rock-salt CdO, at 2 GPa / DFT (PBEsol) / shear modulus (Hill average) 51.03 GPa / Young's modulus (Hill average) 138.0 GPa / elastic constant C11 235.7 GPa / elastic constant C12 116.3 GPa / elastic constant C44 45.95 GPa / Poisson's ratio (Hill average) 0.353
ZnSe (Cmc2₁) / DFT (PBEsol) / shear modulus (Hill average) 27.93 GPa / Young's modulus (Hill average) 73.27 GPa / Poisson's ratio (Hill average) 0.312 / longitudinal speed of sound in a polycrystal 4.370 km/s / transverse speed of sound in a polycrystal 2.286 km/s / elastic Debye temperature 270.0 K [measured: ZnSe (F-43m): shear modulus = 28.9 GPa (polycrystal, ultrasonic pulse-echo overlap), Young's modulus = 75.4 GPa (polycrystal, ultrasonic pulse-echo overlap), longitudinal speed of sound = 4.37 km/s, transverse speed of sound = 2.46 km/s, Debye temperature = 271.7 K (calorimetric, extrapolated to 0 K); ZnSe (sphalerite, F-43m): Poisson's ratio = 0.28 (CVD material)]
AlCl₃ (R-3c) / PET-OMAD-S (machine-learned potential) / shear modulus (Hill average) 33.78 GPa / Young's modulus (Hill average) 79.62 GPa / elastic constant C11 74.22 GPa / elastic constant C12 8.30 GPa / elastic constant C13 28.60 GPa / elastic constant C33 107.7 GPa
ordered Si₀.₅Ge₀.₅ (P-3m1), (0001) biaxial strain, ε = +3% / DFT (PBEsol) / shear modulus (Hill average) 49.29 GPa / Young's modulus (Hill average) 117.7 GPa / elastic constant C11 131.3 GPa / elastic constant C12 29.69 GPa / elastic constant C13 22.45 GPa / elastic constant C33 165.9 GPa
hcp Mg (P6₃/mmc) / DFT (PBEsol) (remark: doubtful) / shear modulus (Hill average) 21.11 GPa / Young's modulus (Hill average) 53.42 GPa / elastic constant C11 65.63 GPa / elastic constant C12 25.50 GPa / elastic constant C33 62.23 GPa / elastic constant C44 22.93 GPa [measured: shear modulus = 17.3 GPa (hcp, polycrystal), Young's modulus = 44.7 GPa (isotropic), C11 = 59.7 GPa (hexagonal, single crystal, 293 K, ultrasonic), C12 = 25.6 GPa (single crystal, 298 K, adiabatic, ultrasonic pulse), C33 = 61.7 GPa (experimental value quoted from the AIP Handbook), C44 = 16.4 GPa (experimental value quoted from the AIP Handbook)]
NbWAlC (P63mc) / MACE-MPA-0 (machine-learned potential) / shear modulus (Hill average) 96.98 GPa / Young's modulus (Hill average) 247.4 GPa / elastic constant C11 318.9 GPa / elastic constant C12 145.9 GPa / elastic constant C13 121.9 GPa / elastic constant C33 254.1 GPa
HfTi₂C₃ (P-3m1) / SevenNet-0 (machine-learned potential) / shear modulus (Hill average) 141.1 GPa / Young's modulus (Hill average) 356.9 GPa / elastic constant C11 427.2 GPa / elastic constant C12 146.6 GPa / elastic constant C13 180.0 GPa / elastic constant C33 412.4 GPa
Ga₂NP (P-4m2) / DFT (PBEsol) / shear modulus (Hill average) 66.17 GPa / Young's modulus (Hill average) 167.3 GPa / elastic constant C11 218.1 GPa / elastic constant C12 50.78 GPa / elastic constant C13 88.12 GPa / elastic constant C33 173.2 GPa
Na2Te (Fm-3m) / DFT (PBEsol) / shear modulus (Hill average) 11.32 GPa / Young's modulus (Hill average) 28.59 GPa / elastic constant C11 34.20 GPa / elastic constant C12 13.09 GPa / elastic constant C44 11.86 GPa
InAl₂N₃ (I-4m2) / DFT (PBEsol) / shear modulus (Hill average) 87.90 GPa / Young's modulus (Hill average) 226.3 GPa / elastic constant C11 330.3 GPa / elastic constant C12 60.33 GPa / elastic constant C13 145.6 GPa
YScInN₃ (P3m1) / DFT (PBEsol) / shear modulus (Hill average) 105.0 GPa / Young's modulus (Hill average) 264.9 GPa / elastic constant C11 353.5 GPa / elastic constant C12 112.3 GPa / elastic constant C13 97.50 GPa
RuIr (P-3m1) / PET-OMAD-S (machine-learned potential) / shear modulus (Hill average) 190.9 GPa / Young's modulus (Hill average) 484.1 GPa / elastic constant C11 634.6 GPa / elastic constant C12 183.2 GPa / elastic constant C13 212.9 GPa / elastic constant C33 642.0 GPa